At the MACE-MPA-0 (machine-learned potential) level, Sn3SiGe4 in P-43m (+2.4% biaxial strain in the (001) plane, other dimensions held) shows a strain-induced change in total energy of 9.427 meV per atom and an average of the two in-plane principal stresses (tension taken as positive) of 2.157 GPa.

At the PET-OMAD-S+D3(BJ) (machine-learned potential) level, tetragonal ordered Mg0.5Cd0.5S in I-42d, No. 122 shows a heat of formation of -1.1 eV/atom.

At the PBE level, tetragonal NaFe2As2 in I4/mmm, No. 139 (remark: doubtful) shows a ρ_calc of 5.286 g/cm3, an average nearest-neighbor distance of 2.538 Å, a lattice parameter a of 3.638 Å, a unit-cell parameter c of 13.51 Å and an average of the 20 shortest interatomic distances from the Na site of 3.527 Å. When it is measured, a = 3.809, c = 12.441 Å (ThCr2Si2 type, metastable).

According to PW91, trigonal TiWCN in P3, No. 143 (under an applied pressure of 10 GPa) has an electronic DOS in a window of about ±0.4 eV centered on the Fermi energy of 0.344 states/eV per atom.

According to HSE06@PBE, cubic perovskite CsCaF3 in Pm-3m has a calculated Eg^dir of 9.041 eV.

According to PET-OMAD-S (machine-learned potential), trigonal ordered Sn0.25Ge0.375Si0.375 in P3m1, No. 156 (remark: without LO-TO splitting) has an ω_max(Γ) of 429 cm^-1.

According to PET-OMat-S (machine-learned potential), tetragonal TaZr2P3 in I4/mmm, No. 139 has an isotropic shear modulus μ (Hill approximation) of 70.37 GPa, a VRH Young's modulus of 182.2 GPa, a stiffness matrix element C11 of 233.7 GPa, a stiffness matrix element C12 of 156.0 GPa, a stiffness matrix element C13 of 50.17 GPa and a stiffness matrix element C33 of 348.9 GPa.

At the r2SCAN level, In2GeSiO7 in Cm shows an effective mass of electrons of 0.32 m0.

At the PET-MAD-S 1.6 (machine-learned potential) level, rhombohedral ordered ZnSe0.25Te0.75 in R3m, No. 160 shows a lowest Γ-point phonon frequency excluding acoustic modes (imaginary reported as negative) of 36.95 cm^-1.

According to BKS (force field), SiO2 in C2221 (+2% uniaxial strain along [001]) has an atomic volume of 15 Å3/atom. Experiment gives unstrained SiO2 (C2221) a volume of 15.08 Å³/atom (diffraction).

According to PBEsol, monoclinic Cs6ZnSnS6 in Cm, No. 8 has a lattice parameter a of 9.154 Å, a b of 13.68 Å, a unit-cell parameter c of 8.175 Å, a ρ_calc of 3.929 g/cm3, an average nearest-neighbor distance of 2.778 Å and a β angle of the conventional unit cell of 104.2 degrees.

At the r2SCAN level, rhombohedral RbO3Cl in R3m, No. 160 shows a stiffness matrix element C33 of 21.59 GPa, a stiffness matrix element C44 of 13.15 GPa, a polycrystalline Poisson's ratio ν (Hill average) of 0.261, a polycrystalline longitudinal sound velocity of 3.310 km/s, a speed of sound (shear waves, polycrystal) of 1.882 km/s and a Debye temperature from elastic constants of 240.7 K.